ScTa3B4 [Pmm2]
functional: MACE-MPA-0 (machine-learned potential)
cell volume per atom: 11.6 Å³ per atom

Au3Mg [I4/mmm]
functional: PBEsol
cell volume per atom: 17.1 Å³ per atom
measured: Au3Mg (Cmcm): volume = 16.92 Å³/atom (diffraction)

indium suboxide (In₂O) [No. 227]
functional: r²SCAN+rVV10
cell volume per atom: 58.7 Å³ per atom

CeRbS₂ [No. 166]
functional: PET-OMat-S (machine-learned potential)
cell volume per atom: 30.2 Å³ per atom
measured: volume = 29.77 Å³/atom (293 K, diffraction)

C40 TiSi2 [P6222], +2% biaxial strain in the (10-10) plane
functional: r2SCAN
cell volume per atom: 14.5 Å³ per atom
measured: unstrained TiSi2 (Fddd): volume = 14.14 Å³/atom (diffraction)

MgCoCl3I [P1]
functional: PET-OMat-S (machine-learned potential)
cell volume per atom: 34.3 Å³ per atom

BiMg₅Ga₂ [No. 139], +0.8% biaxial strain in the (001) plane
functional: r2SCAN
cell volume per atom: 21.7 Å³ per atom

Nb₂CdCa₃O₉ [No. 164]
functional: r2SCAN
cell volume per atom: 13.8 Å³ per atom

Al₄Cu₂NiRh [No. 44]
functional: r2SCAN
cell volume per atom: 12.7 Å³ per atom

Ti₃Ca₄O₁₀ [No. 139]
functional: rigid-ion Morse (force field)
cell volume per atom: 11.8 Å³ per atom

Sr2Zr3O8 [C2/m], at 8 GPa
functional: PBEsol
cell volume per atom: 14.2 Å³ per atom

Al₇P₄Sb₃ [No. 146], -1% biaxial strain in the (11-20) plane
functional: HSE06
cell volume per atom: 23.5 Å³ per atom

ZnHg₂PbTe₄ [No. 160]
functional: PET-MAD-S 1.6 (machine-learned potential)
cell volume per atom: 28.7 Å³ per atom

CsPH [No. 12]
functional: PET-MAD-S 1.6 (machine-learned potential)
cell volume per atom: 27.8 Å³ per atom

Mo₈Ta [No. 139]
functional: optPBE-vdW
cell volume per atom: 16.2 Å³ per atom

InAg₂SeS₂ [No. 9]
functional: PBEsol
cell volume per atom: 24.2 Å³ per atom